First-principles data

According to HSE06, BaBi2Ta2O9 (I4/mmm) has an electronic permittivity of 5.22, a refractive index of 2.28, a birefringence of 0.098, a reflectance below the gap of 0.153 and an electronic polarisability of 26.8 Å³ per formula unit. According to r²SCAN, Cu2BiLaO2Te2 (#99) has an electronic permittivity of 13.7, a refractive index of 3.70, a birefringence of 0.622, a reflectance below the gap of 0.330, an electronic polarisability of 31.0 Å³ per formula unit and a highest polar longitudinal frequency of 474 cm-1. When KI (Fm-3m) is measured, the electronic permittivity is 2.7 (table mostly at 300 K) and the refractive index is 1.6313 (at 1770 nm, 311 K). At the HSE06 level, B2 potassium iodide shows an electronic permittivity of 3.12, a refractive index of 1.77, a birefringence of 0.000, a reflectance below the gap of 0.077 and an electronic polarisability of 7.53 Å³ per formula unit. Experiment gives InBO3 (R-3c) a refractive index of 1.8488 (in the basal plane, minimum-deviation prism). At the HSE06 level, calcite-type indium borate (#167) shows an electronic permittivity of 3.30, a refractive index of 1.82, a birefringence of 0.101, a reflectance below the gap of 0.084 and an electronic polarisability of 5.44 Å³ per formula unit. According to r²SCAN and r²SCAN+rVV10, hafnium trisulfide (#11) has an electronic permittivity of 6.80, an ionic permittivity of 3.18, a refractive index of 2.61, a birefringence of 0.510, a reflectance below the gap of 0.199 and an electronic polarisability of 12.9 Å³ per formula unit. According to r²SCAN and r²SCAN+rVV10, BiCu2GaSe4 (I-42m) has an electronic permittivity of 10.7, an ionic permittivity of 4.95, a refractive index of 3.27, a birefringence of 0.209, a reflectance below the gap of 0.282 and an electronic polarisability of 35.3 Å³ per formula unit. According to r²SCAN, Sr2LaTaN4 (Pmn21) has an electronic permittivity of 5.32, an ionic permittivity of 7.87, a refractive index of 2.31, a birefringence of 0.133, a reflectance below the gap of 0.156 and an electronic polarisability of 22.0 Å³ per formula unit. According to HSE06, ZnK2P4O12 (#9) has an electronic permittivity of 2.39, a refractive index of 1.55, a birefringence of 0.010, a reflectance below the gap of 0.046 and an electronic polarisability of 19.6 Å³ per formula unit.